Computed values

## zinc-blende ZnO, (001)-plane biaxial strain: +1%
WC results
calculated Eg (direct): 0.546 eV
observed: unstrained ZnO (zinc blende, F-43m): band gap = 3.27 eV

## zinc-blende boron monophosphide, pressurized to 6 GPa
HSE results
calculated Eg (direct): 4.444 eV
observed: BP (F-43m): smallest direct gap = 4.25 eV (film, photo- and electroreflectance)

## KCl (muriate of potash)
GW (G0W0 from LDA) results
calculated Eg (direct): 8.214 eV
observed: band gap = 8.5 eV (NaCl type)

## 6H-carborundum, +1.6% strain along the [0001] axis, no transverse cell relaxation
GLLB-SC results
calculated Eg (direct): 4.397 eV
observed: unstrained SiC (3C, F-43m): smallest direct gap = 6.0 eV (298 K)

## ordered GaSe0.5S0.5 (R3m)
HSE06@PBE results
calculated Eg (direct): 1.897 eV

## Li3Sb (trilithium antimonide) (Fm-3m), -2.25% strain along the [111] axis, no transverse cell relaxation
HSE06@PBE results
calculated Eg (direct): 3.030 eV
observed: Li3Sb (Fm-3m): smallest direct gap = 3.1 eV (film, optical)

## AlGa2BN4 (P-42m), (001)-plane biaxial strain: +1.5%
r²SCANh results
calculated Eg (direct): 4.071 eV

## CdCSe3 (R-3c)
HSE06@PBE results
calculated Eg (direct): 1.376 eV

## cubic boron monoarsenide (F-43m), +2.4% strain along the [001] axis, no transverse cell relaxation
GW (G0W0 from PBE) results
calculated Eg (direct): 3.954 eV
observed: unstrained BAs (F-43m): smallest direct gap = 4.12 eV (298 K, ellipsometry)

## Ga2AsN (P-4m2)
PBE0 results
remark: doubtful: the k-mesh, or the interpolation on it, may be too coarse
calculated Eg (direct): 0.536 eV

## InN (indium(III) nitride), uniaxially strained by +0.5% along [0001]
r²SCAN+rVV10 results
remark: doubtful: the gap is so narrow that the bands may be crossed or inverted
calculated Eg (direct): 0.033 eV
observed: unstrained InN (P63mc): band gap = 0.7 eV (300 K, direct)

## AlN (aluminium nitride)
PBEsol0 results
calculated Eg (direct): 6.219 eV
observed: band gap = 6.2 eV (wurtzite, 298 K)

## B1 barium monotelluride
PBE+D3(BJ) results
calculated Eg (direct): 1.920 eV

## MgO (magnesia), (111)-plane biaxial strain: +2%
GW (G0W0 from PBE) results
calculated Eg (direct): 6.638 eV
observed: unstrained MgO (rock-salt, Fm-3m): band gap = 7.8 eV (approximate)

## wurtzite ZnS (P63mc), +2.4% uniaxial strain along [0001], other dimensions held
HSE06@PBE results
calculated Eg (direct): 3.275 eV
observed: unstrained ZnS (2H, P63mc): band gap = 3.91 eV (2 K, gap at Gamma)

## BeZnSeTe (R3m), -3% biaxial strain in the (0001) plane
HSE06@PBE results
calculated Eg (direct): 2.408 eV

## anatase titania, biaxially strained by +2% in the (001) plane, cell otherwise fixed
GW (G0W0 from PBE) results
calculated Eg (direct): 3.764 eV
observed: unstrained TiO2 (anatase, I41/amd): smallest direct gap = 3.5 eV

## GaP (gallium(III) phosphide), pressurized to 8 GPa
B3LYP results
calculated Eg (direct): 3.803 eV
observed: GaP (F-43m) at ambient pressure: smallest direct gap = 2.74 eV (approximate)

## Al2GaPSb2 (P3m1)
DFT-LDA results
calculated Eg (direct): 0.178 eV

## stishovite (SiO2) (P42/mnm), -3.6% uniaxial strain along [110], other dimensions held
GGA-PBEsol results
calculated Eg (direct): 5.732 eV
observed: unstrained SiO2 (P42/mnm): optical gap = 8.75 eV (single crystal, 290 K, optical absorption threshold)

## ordered Mg0.5Zn0.5Se (P3m1)
HSE06@PBE results
calculated Eg (direct): 2.642 eV

## calcite CaCO3 (R-3c), +1.6% biaxial strain in the (0001) plane
HSE06@PBE results
calculated Eg (direct): 7.415 eV

## Na3OI (Pm-3m)
WC results
calculated Eg (direct): 2.111 eV

## cubic ruthenium diselenide, pressurized to 3 GPa
HSE06@PBE results
calculated Eg (direct): 1.107 eV